We ran DFT-PBEsol on NbRu2In (Fm-3m) and found that its mean atomic volume is 15.7 Å³ per atom.
We ran SevenNet-l3i5 (machine-learned potential) on Ag2ZnHfTe4 (I-4, No. 82) and found that its bulk modulus B0 is 38 GPa.
We ran DFT-PBEsol on Sb2O5 (Fdd2, No. 43) ((001) biaxial strain, ε = -2%) and found that its mean atomic volume is 14.3 Å³ per atom. As measured, unstrained Sb2O5 (C2/c) has a volume of 11.37 Å³/atom (diffraction).
When CsBiF4 (P4/mmm, No. 123) is calculated with DFT-PBEsol (remark: without LO-TO splitting), the highest phonon wavenumber at q = 0 (without LO–TO splitting) is 365 cm-1.
We ran evGW0@PBEsol on CaCd2ZnSe4 (R3m) (at 4 GPa) and found that its computed band-gap energy is 1.90 eV.
We ran r2SCAN+rVV10 on tetragonal Fe2B (I4/mcm) and found that its mean atomic volume is 9.1 Å³ per atom. Experimentally, it has a volume of 9.24 Å³/atom (diffraction).
We ran PET-MAD-S 1.6 (machine-learned potential) on RbClF2 (R-3m, No. 166) and found that its mean atomic volume is 26.0 Å³ per atom.
When AgAs (P-3m1) is calculated with HSE12s, the density of states N(E) averaged over approximately EF ± 0.2 eV is 0.319 states/eV per atom and the average Fermi velocity is 7.907 10⁵ m/s.
When AgGaTe2 (P3m1, No. 156) (constrained to the InGaTe2 lattice) is calculated with r2SCAN+rVV10, the density of states N(E) averaged over approximately EF ± 0.2 eV is 0.715 states/eV per atom.
When chalcopyrite MgSiN2 (I-42d) is calculated with hybrid DFT (HSE06), the mean atomic volume is 10.5 Å³ per atom.
When In4BAs3Sb2 (Cm) is calculated with PET-MAD-S 1.6+D3(BJ) (machine-learned potential), the mean atomic volume is 26.7 Å³ per atom.
We ran hybrid DFT (HSE06) on NbPtGa (F-43m, No. 216) and found that its computed direct band gap is 1.092 eV.